{"compound": "Hf6CO2", "space_group": "P-31m", "method": "DFT (PBEsol)", "cell volume per atom [Å³/atom]": 15.2}
{"compound": "I1 K1 Ni1 O6", "space_group": "P312, #149", "system": "-1.2% [0001] uniaxial strain", "method": "r2SCAN meta-GGA", "cell volume per atom [Å³/atom]": 14.2}
{"compound": "M'-type yttrium tantalate", "system": "shear strain of +3.6% between the [010] and [001] directions", "measured": "YTaO4 (P2/c): optical gap = 5.1 eV (at an unstated temperature, from absorption and luminescence, on a powder)", "method": "GLLB-SC", "calculated bandgap energy [eV]": 6.82}
{"compound": "Fe1 Ni8 Pt3", "space_group": "P2/m, #10", "system": "-1.5% equibiaxial strain in (100)", "method": "EAM (force field)", "strain energy Es [meV atom⁻¹]": 4.060, "average in-plane stress (tensile positive) [GPa]": -3.862}
{"compound": "Ba1 Cl1 Sb1 Sr1", "space_group": "R3m, #160", "method": "SevenNet-0 (machine-learned potential)", "remark": "without LO-TO splitting", "highest optical phonon frequency at Γ [cm-1]": 165}
{"compound": "C1 La2 Mg2 Sb2", "space_group": "I4/mmm, #139", "method": "MACE-MPA-0 (machine-learned potential)", "cell volume per atom [Å³/atom]": 25.0}
{"compound": "C1 Hf1 N2 Ti3", "space_group": "P1, #1", "method": "OFR2", "DOS near EF (about ±0.4 eV) [states/eV per atom]": 0.355}
{"compound": "Ge1 Pt1 Zn2", "space_group": "P63/mmc, #194", "method": "rMS-RPBEl", "DOS near EF (about ±0.2 eV) [states/eV per atom]": 0.170}